Compound, Space group, Theory, Result, expt.
Ba2GdInTe5, Cmc21, HSE06+D3, length of lattice vector a 4.493 Å; lattice constant b 19.771 Å; lattice constant c 13.918 Å, "a = 4.501 Å (153 K, X-ray diffraction, on the paper's own axes)"
Ba2TbNbO6, I4/m, revPBE+D3, length of lattice vector a 5.971 Å; lattice constant c 8.545 Å, "a = 5.984, c = 8.482 Å (diffraction)"
K2Hg3Sn2S8, Aea2, HSEsol, length of lattice vector a 19.574 Å; lattice constant b 9.826 Å; lattice constant c 8.535 Å, "a = 19.563, b = 9.853, c = 8.467 Å (single crystal, single-crystal X-ray diffraction, on the paper's own axes)"
marcasite-type RuP2, Pnnm, revTPSS, length of lattice vector a 5.112 Å; lattice constant b 5.891 Å; lattice constant c 2.856 Å, "a = 5.117, b = 5.891, c = 2.871 Å (diffraction, on the paper's own axes)"
perovskite GdMnO3, -, optB86b-vdW, length of lattice vector a 5.639 Å; lattice constant b 7.596 Å; lattice constant c 5.311 Å, "a = 5.866, b = 7.431, c = 5.318 Å (diffraction, on the paper's own axes)"
CsSbSe2, P21/c, SCAN, length of lattice vector a 7.800 Å; lattice constant b 10.211 Å; lattice constant c 7.494 Å; β angle 102.14 °, -
wurtzite-derived Zn2PN3, -, DFT-LDA, length of lattice vector a 9.201 Å; lattice constant b 5.369 Å; lattice constant c 4.900 Å, "a = 9.418, b = 5.44, c = 4.948 Å (powder X-ray diffraction, on the paper's own axes)"
CaV2O6, C2/m, HSEsol, length of lattice vector a 10.399 Å; lattice constant b 3.606 Å; lattice constant c 7.086 Å; β angle 102.05 °, "a = 10.049, b = 3.671, c = 7.033 Å (powder XRD, on the paper's own axes)"